Calculated properties

LDA predicts that D022 VAl3 (space group I4/mmm) (+1% biaxial strain in the (110) plane) has a volume of 14.1 Å³ per atom.
r2SCAN+D3(BJ)-ATM gives YLaPdCu (space group F-43m) a volume of 22.6 Å³ per atom.
HSE06 predicts that germanium ditelluride (space group Pbcn) has a volume of 30.7 Å³ per atom.
r2SCAN predicts that WMoSiGe3 (space group Cm) (uniaxially strained by -1% along [100]) has a volume of 14.5 Å³ per atom.
PBEsol gives TaNiGe (space group P-62m) a volume of 13.9 Å³ per atom.
r2SCAN+D4 predicts that BaMgCO3F2 (space group P63/m) has a volume of 12.3 Å³ per atom.
LDA gives Mg4P6Sb12S (space group I-43m) a volume of 31.6 Å³ per atom.
rVV10 predicts that TaMo3Se7Te (space group P3m1) has a volume of 22.3 Å³ per atom.
PBEsol predicts that Pt3Au2 (space group P-3m1) ((11-20) biaxial strain, ε = +3%) has a volume of 16.3 Å³ per atom.
HSE06 predicts that Sr2LuWO6 (space group C2/m) has a volume of 13.6 Å³ per atom.
r2SCAN gives Sr2Se3 (space group I41md) (at 2 GPa) a volume of 27.1 Å³ per atom.
PBEsol predicts that rock-salt scandium phosphide (space group Fm-3m) has a volume of 18.1 Å³ per atom. In experiments on ScP (Fm-3m), the volume is 18.74 Å³/atom (diffraction).
WC predicts that TaAuZn2 (space group Fm-3m) has a volume of 15.4 Å³ per atom.
rev-vdW-DF2 predicts that HfSnSSe3 (space group P3m1) (under 2 GPa pressure) has a volume of 23.5 Å³ per atom.
r2SCAN+rVV10 predicts that LaNiAs (space group I41md) has a volume of 20.3 Å³ per atom.
MEAM (force field) predicts that V8Pd (space group I4/mmm) has a volume of 14.0 Å³ per atom.
optB88-vdW predicts that Pb2TeCl2 (space group R-3m) has a volume of 33.3 Å³ per atom.
PBEsol gives SnGeSi6 (space group Pm) a volume of 21.9 Å³ per atom.
r2SCAN predicts that SrCaLi (space group P4/nmm) has a volume of 41.5 Å³ per atom.
HSE03 gives ScAgIn2 (space group Fm-3m) a volume of 21.5 Å³ per atom.
MACE-MPA-0 (machine-learned potential) gives Ca2SrTi2O7 (space group I4/mmm) a volume of 12.6 Å³ per atom.
LDA predicts that HfTe2 (space group P-3m1) (at 1 GPa) has a volume of 26.7 Å³ per atom.
r2SCAN gives KTlCu4Nb2S8 (space group Pm) a volume of 23.5 Å³ per atom.
r2SCAN+D3(BJ) gives Ba4BiSbO8 (space group Cmmm) a volume of 17.5 Å³ per atom.
PBEsol predicts that Au3Ga2B (space group Pmm2) has a volume of 15.9 Å³ per atom.
PBEsol predicts that Ga3Al2N5 (space group I-4m2) (at 4 GPa) has a volume of 10.8 Å³ per atom.
r2SCANh gives scandium arsenate (space group I41/a) a volume of 10.2 Å³ per atom.
r2SCAN+D3(BJ) gives Hf2Zr2S3Se5 (space group P3m1) ((0001) biaxial strain, ε = -1.5%) a volume of 23.7 Å³ per atom.
r2SCAN+D3(BJ) gives Cd4Al2PNO4 (space group Cm) a volume of 15.2 Å³ per atom.
r2SCAN+D3(BJ) predicts that KSnFI2 (space group P21/m) ((001) biaxial strain, ε = -3%) has a volume of 30.8 Å³ per atom.
PBEsol gives BaCu2 (space group P6/mmm) a volume of 23.4 Å³ per atom.
PET-OMat-S (machine-learned potential) gives Sr2IrRuFe2Ge4 (space group C222) a volume of 18.8 Å³ per atom.